First-principles data

- inverse perovskite Ba<sub>3</sub>SiO: HSE06, with r²SCAN's spin-orbit correction computed band gap in the photodiode 0.65 eV
- MgZn<sub>2</sub>S<sub>3</sub> in Cmc2<sub>1</sub>, no. 36: derived from AMSET without the carriers' screening of phonons (r²SCAN's bands fitted to HSE06's, with spin-orbit coupling), and from the phonons' Boltzmann equation (r²SCAN+rVV10) peak figure of merit with holes at 600 K for the lattice scaled from 300 K 0.078
- chalcopyrite MgGeSb<sub>2</sub>: AMSET without the carriers' screening of phonons (r²SCAN's bands fitted to HSE06's, with spin-orbit coupling) mobility of holes at 300 K by AMSET 856 cm²/(V s), peak power factor with holes at 300 K by AMSET 16.0 μW/(cm K²), Seebeck coefficient with 10¹⁹ holes per cm³ at 300 K by AMSET 174 μV/K, peak figure of merit with holes at 300 K for an assumed lattice 0.25, mobility of holes at 300 K by AMSET along the second-best axis 551 cm²/(V s), rate at which polar phonons scatter holes in the pure crystal at 300 K 7.1 per ps
- CaCr2O6 in C2/m: r²SCAN+U largest atomic moment 1.03 μB, magnetisation 0.22 T, lead of parallel spins over the best other order 2 meV per magnetic atom
- LiSbTe<sub>2</sub>(0001) slab in R-3m, no. 166: r²SCAN+rVV10 (remark: may be polar) surface energy 0.62 J/m²
- Si<sub>3</sub>As<sub>4</sub> in I-42m, no. 121: r²SCAN+rVV10 formation energy -0.06 eV per atom
- rutile niobium(IV) oxide: r2SCAN volume 11.8 Å³ per atom [measured: NbO2 (I41/a): volume = 11.72 Å³/atom (diffraction)]
- Na<sub>4</sub>CdP<sub>2</sub> in R-3m, no. 166: r²SCAN with independent particles and HSE06's gap spread of the onset of absorption between polarisations 0.37 eV, electronic permittivity by independent particles 5.73